monoclinic ordered AlP0.5As0.25Sb0.25 in #8 by PBE → volume per atom 24 A^3/atom
tetragonal ordered BaZr0.5Ti0.5O3 in #99, strontium at the barium position (Sr_Ba), 1 out of 6 by LDA → lattice parameter a 5.666 Å, c-axis lattice parameter 4.116 Å, mean dopant-site bond length (CN = 12) 2.844 Å, relative change in mean atomic volume -0.787 %
rhombohedral InAlO3 in #155 by PBE (remark: doubtful) → orientationally averaged effective hole mass (harmonic average) 1.849 m_0
Sc2GeHfO7 in Cm, (010) surface, 13.2 Å film by r2SCAN → E_surf 1.3 J/m^2
monoclinic ordered W0.4Mo0.6S0.6Se1.4 in #8 by PET-OMAD-S+D3(BJ) (machine-learned potential) → lowest zone-center optical phonon frequency (negative if imaginary) 53.14 cm^-1
orthorhombic SnGePI in #31, atomically thin sheet, 2-layer by HSE06@PBE (remark: doubtful: the k-points may have missed a band edge, or a crossing of bands) → ionization energy 5.4 eV
eta-AuSn4 in #68 by PBE → volume per atom 26 A^3/atom; vs lab value: AuSn4 (Aea2): volume 24.84 Å³/atom (diffraction)
GaSe, neutral selenium vacancy (V_Se) in a sheet, 64 atoms per supercell by LDA → ionization energy 5.6 eV
orthorhombic PdAg2 in #71, (001) surface, film thickness 4.3 Å by PBE → E_surf 1.0 J/m^2
hexagonal WCr2P3 in #187, (11-20) surface, film thickness 6.2 Å by PBE (remark: doubtful) → calculated Eg 0.0 eV
ZnI2, S substituting for I in a sheet, 1 in 24 by HSE06 → calculated largest gap near EF 2.397 eV, calculated HOMO-LUMO energy gap ΔEHL 1.458 eV, cell spin magnetic moment 1 μ_B, maximum atom-resolved spin moment 0.485 μ_B
monoclinic In2GeSiO7 in #8 by PBEsol (remark: doubtful) → orientationally averaged effective hole mass (harmonic average) 2.224 m_0
hexagonal CdTe, neutral tellurium vacancy (V_Te), tellurium-rich, 36 atoms/cell by PBE+D3(BJ) (remark: doubtful: it includes the strain energy of another functional's geometry) → E_f 2.4 eV
2H-GaP, (11-20) surface, film thickness 3.9 Å by WC → calculated smallest valence-to-conduction band gap at the same k-point 2.087 eV; vs lab value: GaP (P63mc): band gap 2.19 eV (nanostructure, film, 10 K, photoluminescence excitation)
orthorhombic ordered Na0.5Li0.5H2N in #43 by revPBE+D3(BJ) → enthalpy of formation -0.5 eV per atom
Fe4Co, (100) slab, thickness ≈ 11 Å, indexed as {211} in the underlying cubic cell, Mn substituted for the outermost Fe by PBEsol → average nearest-neighbour interatomic distance 2.408 Å, separation of the outermost nuclei along the surface normal 10.33 Å, minimum distance d_min from a substitution site to any atom in the rest of the slab 2.393 Å
rhombohedral PtAg3Cu4 in #160, (11-20) surface, film thickness 6.8 Å by r2SCAN → work function φ 4.4 eV
trigonal CaCd2As2 in #164, (11-20) surface, film thickness 4.5 Å by PBE0@PBE → calculated smallest valence-to-conduction band gap at the same k-point 2.248 eV
B1 ScN, (110) surface, film thickness 6.4 Å by PET-OMAD-S (machine-learned potential) → E_surf 2.7 J/m^2
rhombohedral TiTa2NbC4 in #160 by PBE → lattice parameter a 3.146 Å, c-axis lattice parameter 30.77 Å
orthorhombic ordered WS1.5Te0.5 in #31, atomically thin sheet, 3-layer by PBE+D3(BJ) (remark: doubtful) → ionization energy 5.7 eV
L10 AgAu in P4/mmm by SCAN → DOS within ~0.4 eV of EF 0.251 states/eV per atom, enthalpy of mixing ΔH_mix with respect to pure Fm-3m gold and Fm-3m silver -92.27 meV per atom
tetragonal Ba2ZrSnO6 in #123, nitrogen at the oxygen position (N_O) (next to 1 Sn and 1 Zr), 1 out of 24 by PBEsol → cell spin magnetic moment 1 μ_B, maximum atom-resolved spin moment 0.576 μ_B
cubic InN in #216, (110) surface, film thickness 8.8 Å by PBEsol → EA 4.8 eV; vs lab value: InN (P63mc): electron affinity 5.8 eV (approximate value)